Within DFT-LDA, AlAs5In6P2 in R3m, #160 (remark: doubtful: it includes the strain energy of another functional's geometry) is found to have an E_f of -0.24 eV/atom.
Co2PdSc3(110) surface in P4/mmm, #123 (8.9 Å thick film) was studied in DFT (r2SCAN), where its surface energy equals 1.72 J/m2.
Cs2F6NaTl in Fm-3m, #225 was studied in hybrid DFT (HSE06), where its calculated largest energy gap near the Fermi level equals 5.701 eV and its calculated energy gap between occupied and unoccupied states equals 5.701 eV.
Within hybrid DFT (HSE06), Y-site Sc (next to 1 As, 2 P and 3 Te) in AsP3Te4Y8 in R-3m, #166 (substituted fraction x = 1/16) is found to have a substitution energy E_sub of 0.58 eV.
A neutral H interstitial defect in Rh8Sb2Zr in Immm, #71 (33 atoms per supercell, pure elements as reference) was studied in vdW-DF-cx (remark: doubtful: it includes the strain energy of another functional's geometry), where its E_form equals -0.51 eV.
A freestanding sheet of lithium hexachlorohafnate in R-3, #148 (layer number N = 1) was studied in HISS, where its calculated electronic band gap equals 6.43 eV.
In the lab, Li2SiF6 (P321) shows a formation enthalpy of -2880 kJ/mol (298.15 K). lithium silicofluoride in P321, #150 was studied in SevenNet-l3i5+D3(BJ) (machine-learned potential), where its E_f equals -3.20 eV/atom.
Within optPBE-vdW, a neutral Ca-site vacancy in AgAuCaIn in F-43m, #216 (32 atoms per supercell, pure elements as reference) (remark: doubtful: it includes the strain energy of another functional's geometry) is found to have an E_form of 1.11 eV.
AlBaInPo4 in I222, #23 was studied in DFT (PBEsol), where its average volume per atom equals 37.2 Å³ per atom.
Within DFT-LDA, Ga2NbTa2 in P4/mbm, #127 is found to have a calculated electronic band gap of 0.00 eV.
A sheet of NbMo2Se6 in Cm (2 layers) was studied in HSE06+D3(BJ), where its calculated electronic band gap equals 0.00 eV.
Within DFT (r2SCAN), Cd-site Cu in CdPb3SSe3 in P1, #1 (substituted fraction x = 1/4) is found to have a substitution energy E_sub of 1.74 eV.
Al6Cu2NiPt(010) surface in Cm, #8 (8.3 Å thick film) was studied in DFT-LDA, where its electronic density of states near the Fermi level (within about 0.2 eV) equals 0.338 states/eV per atom.
Within PBEsol+DMFT, Fe9Ni2Pt in P4/mmm, #123 is found to have a long-time d-shell moment in the paramagnet (maximum over sites) of 2.111 μB and a largest equal-time local magnetic moment of any d shell of 2.526 μB.
Within PET-MAD-S 1.6 (machine-learned potential), In2Mg5Sn2 in C2/m, #12 is found to have a lowest zone-center optical phonon frequency (negative if imaginary) of 61.90 1/cm.
Within DFT (PBEsol), In-site Ta in zincblende indium monoantimonide in F-43m, #216 (substituted fraction x = 1/16) (remark: doubtful) is found to have a substitution energy E_sub of 2.67 eV.
Within DFT (r2SCAN), Al substituting for In (next to 2 P and 2 Sb) in In5PAs2Sb2 in Imm2 (20% Al) is found to have a lattice parameter along the a axis of 4.339 Å, a lattice parameter b of 21.84 Å, a cell length c of 6.162 Å, an average distance from the dopant site to its 4 nearest neighbors of 2.570 Å and a change in cell volume per atom of -4.060 %.
As substituting for Cr in TiCr2 in Fd-3m (1 in 16) was studied in r2SCAN+rVV10, where its substitution energy E_sub equals -1.60 eV.
Within hybrid DFT (HSE06), a neutral Zr-site vacancy (site 2 of 4) in CaO12Pb3Zr4 in P1, #1 (40 atoms per supercell, pure elements as reference) is found to have an E_form of 13.65 eV.
PdRh2Ti in P4/mmm, #123 was studied in DFT (r2SCAN), where its lattice parameter along the a axis equals 3.885 Å, its cell length c equals 3.769 Å, its mass density equals 10.51 g/cm³, its average nearest-neighbor distance ⟨d_NN⟩ equals 2.707 Å and its average distance d_avg from Pd to the 12 nearest atoms equals 2.720 Å.
Within PET-OMat-S (machine-learned potential), Zr2VCu3 in R-3m is found to have an E_f of -0.02 eV/atom.
Within N12-SX, a freestanding sheet of HfSe3Sn in P2_1/m, #11 (layer number N = 1) is found to have a calculated electronic band gap of 0.68 eV.
Within DFT (r2SCAN), pyrite-type platinum dinitride is found to have a calculated minimum direct band gap of 1.869 eV.
Experiment gives Ta2O5 (Amm2) a band gap of 4.0 eV (powder, diffuse reflectance). Within SCAN, B-ditantalum pentoxide is found to have a calculated largest energy gap near the Fermi level of 3.549 eV and a calculated energy gap between occupied and unoccupied states of 3.549 eV.